First-principles data

In experiments on Ti (P63/mmc), the mean surface energy is 1.7 J/m². At the spline MEAM (force field) level, α-Ti(11-20) (5.8 Å thick layer) shows a surface energy σ of 1.67 J/m^2.
Experimentally, NaNiO2 (C2/m) has a volume of 9.98 Å³/atom (diffraction). At the PET-OMat-S (machine-learned potential) level, monoclinic NaNiO2 shows an average volume per atom of 10.2 Å^3/atom.
At the r2SCAN+SOC level, a (110)-oriented slab of LaSe (~8 Å thick, outermost La replaced by Pb) shows a density of electronic states g(E) within roughly 0.2 eV on either side of the Fermi level of 0.418 states/eV per atom.
At the DFT (PBEsol) level, a neutral O vacancy (next to 2 Ti) in Ba4Ti2PtO10 [Cmce] (vs. pure elements, 34 atoms/cell) shows an E_f of 5.92 eV.
According to MACE-MPA-0+D3(BJ) (machine-learned potential), a two-dimensional crystal of Ga2SeS [P3m1] (4-layer slab) has a cleavage energy Ecl of 0.37 J/m^2.
At the DFT-LDA level, a neutral Nb vacancy in GaNb4Se8 [F-43m] (26-atom cell, from the pure elements) (remark: doubtful: it includes the strain energy of another functional's geometry) shows an E_f of 3.07 eV.
At the DFT (PBEsol) level, Na3Ag3O2I2 [P-4m2] shows a lattice parameter along the a axis of 4.635 Å and a c-axis length of 8.991 Å.
According to DFT (PBEsol), RhCuAl2(010) [C2/m] (8.6 Å thick layer) has a density of electronic states g(E) within roughly 0.2 eV on either side of the Fermi level of 0.466 states/eV per atom.
According to DFT (PBEsol), Hf2Zr4CN5 [C2/m] has a formation energy per atom of -1.84 eV per atom.
At the PBE0@PBE level, cubic BaCl2(111) [Fm-3m] (4.3 Å thick layer) shows a calculated bandgap of 7.06 eV.
According to DFT (PBEsol), a neutral Re vacancy in Re3MoO12 [Im-3m] (32-atom supercell) (remark: doubtful) has a density of electronic states g(E) within roughly 0.4 eV on either side of the Fermi level of 0.423 states/eV per atom.
At the PBE+D3(BJ) level, a two-dimensional crystal of Sn3ZnO4 [Pmm2] (2-layer slab) (remark: doubtful) shows a VBM depth below vacuum of 4.64 eV.